First-principles data

Formula, Space group, System, Method, Remark, Ionization potential [eV], experiment
(110)-oriented In2CuAgTe2Se2 surface, "C2, No. 5", "Te termination above In, from the bulk band edges", r2SCAN+rVV10, -, 5.08, -
(001)-oriented α-Gd2Si2O7 surface, -, "O termination above O and O, from the bulk band edges", r²SCAN, -, 7.14, -
brannerite-type ZnV2O6, C2/m, "(201) surface, ending in O over O, from the bulk band edges", HSE06, -, 9.46, -
(010)-oriented CsCO2N6 surface, "P2_1/c, No. 14", "O termination above CsN, from the bulk band edges", r²SCAN, -, 6.44, -
(110)-oriented ReBa2NaO6 surface, "Fm-3m, No. 225", "2 O termination above NaBa2ReO2, from the bulk band edges", r²SCAN, -, 5.84, -
(010)-oriented AlGa7O12 surface, "P-1, No. 2", "O termination above Ga, O and Ga, from the bulk band edges", HSE06, -, 8.66, -
(100)-oriented cubic antiperovskite Na3OCl surface, -, "Na2O termination above NaCl, from the bulk band edges", HSE06, -, 5.05, -
(10-11)-oriented rhombohedral perovskite GaLaO3 surface, -, "half a layer of LaO termination above O, from the bulk band edges", HSE06, -, 6.33, -
(0001)-oriented W2Se3S surface, "P-6m2, No. 187", "S termination above W, from the bulk band edges", r2SCAN+rVV10, -, 5.15, -
GeB3, Imma, "(110) surface, ending in B over 2 B, from the bulk band edges", HSE06, -, 5.15, -
(001)-oriented OsPr2NaO6 surface, "P2_1/c, No. 14", "half a layer of Pr termination above O, from the bulk band edges", HSE06, 4f levels left out, 3.55, -
(010)-oriented Y4N2Te2Se surface, "C2/m, No. 12", "Y4N2Te2Se termination above Y4N2Te2Se, from the bulk band edges", HSE06, -, 4.12, -
(001)-oriented As2TeSe2 surface, "C2/m, No. 12", "As termination above Se and Te, from the bulk band edges", r2SCAN+rVV10, -, 4.94, -
In2Si2O7, Fd-3m, "(110) surface, ending in half a plane of InSi over 2 O, from the bulk band edges", HSE06, -, 7.10, -
(001)-oriented NbBi3O7 surface, "P-1, No. 2", "half a layer of Bi termination above O, from the bulk band edges", r²SCAN, -, 6.70, -
(110)-oriented IrPdSr3O6 surface, "C2/c, No. 15", "O termination above Sr, from the bulk band edges", r²SCAN, -, 3.57, -
(100)-oriented GaSr2SbO6 surface, "Fm-3m, No. 225", "GaSbO4 termination above Sr2O2, from the bulk band edges", r²SCAN, -, 6.10, -
chalcopyrite ZnSnP2, I-42d, "(001) surface, ending in half a plane of P over ZnSn, from the bulk band edges", HSE06, -, 5.65, ZnSnP2 (I-42d): ionisation energy 5.2 eV
(100)-oriented MoO8N2 surface, "P2_1/c, No. 14", "O termination above ON, from the bulk band edges", HSE06, -, 9.57, -
Ba2SnF8, C2/m, "(110) surface, ending in F over Ba, from the bulk band edges", HSE06, -, 8.44, -
(010)-oriented CoPO3F·3H2O surface, "P-1, No. 2", "H termination above H and F, from the bulk band edges", HSE06, -, 6.21, -
(10-1)-oriented C8H16FeN4Na2O4S2 surface, "P2_1/c, No. 14", "2 H (out of 3 H) termination above CH, half a layer of H6O4N2, S, CN, C2H, 3 H, Na2Fe, H (out of 3 H) and CH, from the bulk band edges", r2SCAN+rVV10, -, 5.20, -
(10-10)-oriented AgLa3GeS7 surface, "P6_3, No. 173", "half a layer of Ag termination above S, from the bulk band edges", HSE06, -, 5.41, -
(010)-oriented C2H6K3O8P surface, "P-1, No. 2", "half a layer of K termination above H, from the bulk band edges", r2SCAN+rVV10, -, 4.75, -
(001)-oriented V2GaO5 surface, "C2/c, No. 15", "half a layer of V termination above O, from the bulk band edges", r2SCAN+U, -, 4.90, -
(201)-oriented NdHO surface, "P4/nmm, No. 129", "H3O3 termination above HO, from the bulk band edges", HSE06, 4f levels left out, 5.67, -
Zn2Ni3O8, C2/m, "(100) surface, ending in Zn over 4 O, from the bulk band edges", r2SCAN+U, -, 6.88, -
(21-3)-oriented Zr3Y4O12 surface, "P-1, No. 2", "Y2ZrO6 termination above Zr, from the bulk band edges", HSE06, -, 6.53, -
(001)-oriented Y15GdO24 surface, "C2, No. 5", "YO3 termination above 2 Y, from the bulk band edges", r²SCAN, -, 5.04, -
(0001)-oriented hexagonal Ge2Sb2Te5 surface, "P-3m1, No. 164", "Te termination above Sb, from the bulk band edges", HSE06, -, 4.57, -
(001)-oriented Cr2GaKO8 surface, "C2/m, No. 12", "half a layer of K termination above O, from the bulk band edges", r²SCAN, -, 5.87, -
Ba5As3, P63/mcm, "(10-11) surface, ending in BaAs over Ba, from the bulk band edges", HSE06, -, 2.74, -